{"formula": "AuPO4", "sg": "C2/c", "xc": "HSE06 hybrid DFT", "theoretical least direct gap [eV]": 3.66, "theoretical band gap with spin-orbit coupling [eV]": 3.72}
{"formula": "La3N2", "sg": "R-3m", "case": "neutral N vacancy, N-rich", "xc": "r2SCAN meta-GGA", "formation energy [eV]": 3.5}
{"formula": "TiGeO4", "sg": "Cmmm", "xc": "r2SCAN meta-GGA", "mass that the first step gives off as O2 [%]": 17.3}
{"formula": "KSbO3", "sg": "R-3", "xc": "r2SCAN meta-GGA", "density [g/cm³]": 4.50, "cohesive energy [eV/atom]": 4.14}
{"formula": "Al7HfTa16O48", "sg": "Fmmm", "xc": "HSE06 hybrid DFT", "theoretical band gap [eV]": 0.1}
{"formula": "Ni5(PO4)4", "sg": "P-1", "xc": "r2SCAN meta-GGA", "density [g/cm³]": 4.26, "cohesive energy [eV/atom]": 5.10}
{"formula": "Ti2VIn", "sg": "P4/mmm", "xc": "GGA-PBEsol", "volume [Å³ per atom]": 17}
{"formula": "FeGe2", "sg": "I4/mcm", "xc": "r2SCAN meta-GGA", "formation energy [eV per atom]": 0.1}
{"formula": "Ga3GeCN3", "sg": "Pm", "xc": "HSE06 hybrid DFT", "formation energy [eV per atom]": -0.3}
{"formula": "SnNbO4", "sg": "Cm", "xc": "HSE06 hybrid DFT", "volume [Å³ per atom]": 13}
{"formula": "SrAs2O6", "sg": "P63/mcm", "xc": "r2SCAN meta-GGA", "bulk modulus [GPa]": 125}
{"formula": "Pd3Al2", "sg": "Pnma", "case": "H interstitial (H_{i})", "xc": "r2SCAN meta-GGA", "binding energy of one added H atom [eV]": -0.74, "volume that one added H atom takes up [Å³]": 3.7, "change of the cell's net moment with one H atom added [μB]": 0.00}
{"formula": "Cs4ZnP2", "sg": "R-3m", "xc": "r2SCAN meta-GGA", "magnetic moment [μB per atom]": 0.0}
{"formula": "Ba2VO4", "sg": "P21/c", "xc": "r2SCAN+U", "volume [Å³ per atom]": 17}
{"formula": "Ti2S3 (001) surface", "sg": "C2/m", "case": "slab: large", "xc": "r2SCAN meta-GGA", "adsorption energy of O by r2SCAN [eV]": -1.66}
{"formula": "Hf2Pd3Zn", "sg": "C2/m", "xc": "r2SCAN meta-GGA", "density [g/cm³]": 12.14, "cohesive energy [eV/atom]": 5.07, "states at Fermi level [per eV per atom]": 0.554}
{"formula": "ScNiZn (130) surface", "sg": "Cmcm", "case": "no spin", "xc": "r2SCAN+rVV10", "work function [eV]": 3.8}
{"formula": "Pr4Te3Se", "sg": "R-3m", "xc": "r2SCAN meta-GGA", "bulk modulus [GPa]": 63}
{"formula": "TmPt3", "sg": "Pm-3m", "xc": "r2SCAN meta-GGA", "volume [Å³ per atom]": 17, "expt.": "volume = 16.48 Å³/atom (diffraction)"}
{"formula": "Ca3Al2O6", "sg": "I4/mmm", "xc": "r2SCAN meta-GGA", "density [g/cm³]": 3.56, "energy above competing phases [meV/atom]": 42, "cohesive energy [eV/atom]": 6.02, "expt.": "Ca3Al2O6 (Pa-3): density = 3.029 g/cm³ (298 K)"}
{"formula": "Ba4HfO6", "sg": "R-3c", "xc": "an estimate of Ce³⁺'s light (PBEsol ΔSCF and a learned potential's force constants)", "estimated Stokes shift of Ce³⁺ [eV]": 0.32, "estimated width of each of Ce³⁺'s two emission bands at 300 K [meV]": 232}
{"formula": "V3Mn3Si2", "sg": "R32", "xc": "r2SCAN meta-GGA", "largest atomic moment [μB]": 1.89, "magnetisation [T]": 0.32, "size of the spin polarisation at Fermi level [%]": 27}
{"formula": "CsLi2PSe4", "sg": "I-42m", "xc": "r2SCAN+rVV10", "density [g/cm³]": 3.77, "energy above competing phases [meV/atom]": 45, "cohesive energy [eV/atom]": 3.23}
{"formula": "ScSbS3 (001) surface", "sg": "P21/m", "xc": "RPBE", "adsorption energy of H by RPBE [eV]": 1.11}